Computed values

## Bi (Pnma)
optPBE-vdW results
remark: doubtful
atomic volume: 35.6 Å³/atom
measured: Bi (R-3m): volume = 35.38 Å³/atom (diffraction)

## orthorhombic Y3Cu4Ge4 (Immm, No. 71)
HISS results
atomic volume: 17.6 Å³/atom

## rhombohedral VHg (R-3m, No. 166)
WC results
remark: not the ground state
magnetic moment: 0.00 μB/atom

## orthorhombic Rh5RuAl6 (Cmmm, No. 65)
LDA results
heat of formation: -1.06 eV/atom

## VTe2 (P-6m2), on the lattice of MoTe2
r²SCAN+rVV10 results
magnetic moment: 0.33 μB/atom

## trigonal CrNb3C2N2 (P3m1, No. 156)
MACE-MPA-0 (machine-learned potential) results
G_VRH: 104.2 GPa
isotropic Young's modulus in the Voigt–Reuss–Hill (VRH) scheme: 279.5 GPa
elastic constant C11: 450.8 GPa
elastic constant C12: 211.3 GPa
elastic constant C13: 190.7 GPa
elastic constant C33: 552.1 GPa

## CeCuPb (P63/mmc)
SevenNet-0 (machine-learned potential) results
lowest zone-center optical phonon frequency (negative if imaginary): -58.48 cm⁻¹

## monoclinic Pb6Cd4Se4TeS5 (Pm, No. 6)
PET-MAD-S 1.6 (machine-learned potential) results
heat of formation: -0.65 eV/atom

## AuPbAs (P213)
PBEsol results
bulk elastic modulus: 77 GPa

## zinc-blende BeS (F-43m, No. 216), +0.75% (111) biaxial strain
mBJ results
electron effective mass m*: 0.40 m₀

## cubic RuIr7 (Fm-3m, No. 225)
r²SCAN results
unit-cell edge length a: 7.688 Å
crystal density: 21.14 g cm⁻³
mean nearest-neighbour (NN) spacing: 2.718 Å

## monoclinic Mo17O47 (P2/m, No. 10)
MS-B86bl results
calculated band gap: 0.00 eV

## trigonal Ni2AuCuSn4 (P-31m, No. 162)
LDA results
calculated band gap: 0.00 eV

## monoclinic IrSi (P2_1/c, No. 14)
WC results
density of states N(E) averaged over approximately EF ± 0.2 eV: 0.107 states/eV per atom

## orthorhombic Cu2CdSnSe4 (Amm2, No. 38)
r²SCAN results
atomic volume: 24.8 Å³/atom
measured: Cu2CdSnSe4 (I-42m): volume = 24.26 Å³/atom (diffraction)

## orthorhombic VNiSi (Pnma, No. 62), -2% (010) biaxial strain
r²SCAN results
first-shell Si bond distance (max.): 2.551 Å
strain perpendicular to the (010) plane: 2.487 %

## trigonal PbZn7O8 (P3m1, No. 156), +4.5% (0001) biaxial strain
r²SCAN results
electron effective mass m*: 0.54 m₀

## monoclinic Cd4S3Se (Pm, No. 6), +1.5% shear, axes [100] and [001]
r²SCAN results
calculated band gap: 1.38 eV

## triclinic Sb3P5O14 (P-1, No. 2)
GW (G0W0 from PBEsol) results
calculated min. direct gap: 4.831 eV

## tetragonal Sc5Ag4In (P4/mmm, No. 123), +1.5% (001) biaxial strain
r²SCAN results
density of states N(E) averaged over approximately EF ± 0.2 eV: 0.738 states/eV per atom
E_strain: 2.604 meV/atom
⟨σ∥⟩ (tension positive): 1.406 GPa

## orthorhombic SrLaZn2Si2 (Pmma, No. 51)
N12 results
density of states N(E) averaged over approximately EF ± 0.4 eV: 0.534 states/eV per atom

## RbMg4PAs2 (P4/mmm), on the lattice of CsMg4PAs2
DD-r²SCANH results
calculated band gap: 2.27 eV

## beta-MoGe2, uniaxially strained by +3% along [100], zero transverse strain
PET-OMat-S (machine-learned potential) results
E_strain: 11.69 meV/atom
axial stress under uniaxial loading (tensile positive): 7.862 GPa

## Ca3GeO (Imma), +2.25% uniaxial strain along [010]
HSE06 results
first-shell Ca bond distance (max.): 2.422 Å
mean strain normal to the load axis: -0.376 %

## tetragonal ZnH2 (P4_2/mnm, No. 136)
PBEsol results
atomic volume: 8.4 Å³/atom

## ScAuSn (P-62m)
optPBE-vdW results
atomic volume: 21.8 Å³/atom
measured: ScAuSn (F-43m): volume = 22.04 Å³/atom (diffraction)

## orthorhombic RbPbIBr2 (Cmc2_1, No. 36)
revTPSS results
remark: doubtful: it includes the strain energy of another functional's geometry
heat of formation: -1.29 eV/atom

## Zn4O3S (I-42m)
HSE06 results
unit-cell edge length a: 4.815 Å
unit-cell edge length c: 9.435 Å
crystal density: 5.186 g cm⁻³
mean nearest-neighbour (NN) spacing: 2.036 Å
minimum distance from O to its nearest neighbors: 1.994 Å
first-shell O bond distance (max.): 2.020 Å

## CsCl-type SrTe (Pm-3m, No. 221)
TPSS results
directionally averaged hole effective mass (harmonic mean): 0.277 m₀
median energy of optical transitions: 4.276 eV

## Pb3In4O9 (R32)
HSE06 results
calculated band gap: 2.95 eV

## Li6MoO6 (R-3)
r²SCAN results
bulk elastic modulus: 75 GPa

## rhombohedral Na3VTe4 (R3m, No. 160), 4.5 GPa
r²SCAN results
atomic volume: 26.4 Å³/atom